formula	space group	system	functional	result	experimental value
Al6 Co2 Ni3 Ru1	I4mm	neutral vacancy on the Al sublattice (site 3 of 3), vs. pure elements, 24 atoms/cell	PET-OMat-S (machine-learned potential)	formation energy 2.80 eV	-
BeCdHgS3	P3m1	(11-20) surface, 7.8 Å film	PBEsol	electron affinity 4.27 eV	-
Co5 Fe1 Mn6	Immm	(001) facet, 5.9 Å thick film	PBEsol	net magnetic moment 1.83 μB per atom	-
Ba1 Pt3	R-3m	La replacing Ba, 1 out of 8	PBEsol	density of states within about 0.4 eV of the Fermi level 0.493 states/eV per atom	-
Al1 In1 S2	C2	(100) facet, 20.0 Å thick film	PBEsol	ionization potential 4.65 eV	-
C1 Ru2 Y1 Zn2	P4/mmm	-	HSE06	density of states within about 0.4 eV of the Fermi level 0.340 states/eV per atom	-
Al8 Ga1 In1 P8 Sb2	C2	-	PET-OMAD-S+D3(BJ) (machine-learned potential)	formation energy -0.35 eV per atom	-
Ta4Nb2C5	C2/m	Cl substituting for C (site 3 of 3), 6.67% Cl	r2SCAN	density of states within about 0.4 eV of the Fermi level 0.323 states/eV per atom	-
MgRuCoGe	F-43m	(110) surface, 10.4 Å film	r2SCAN	surface energy 1.72 J/m²	-
Ag1 Cu1 S1	Cmcm	neutral vacancy on the Ag sublattice, vs. pure elements, 24 atoms/cell	GAM	formation energy -0.24 eV	-
Fe9 La1 Nb2	C2/m	Ta replacing Nb, 1 out of 6	PBEsol	density of states within about 0.4 eV of the Fermi level 1.161 states/eV per atom; spin polarisation near the Fermi level -17.13 %; net spin moment of the cell 39.8 μB; largest spin moment on one atom 2.148 μB	-
O5 V2	P21/c	free-standing 2D crystal, 1-layer-thick film	HSE06+D3(BJ)	theoretical band gap 3.99 eV	bulk O5 V2 (orthorhombic layered (Pmmn)): optical gap = 2.38 eV (optical reflectance)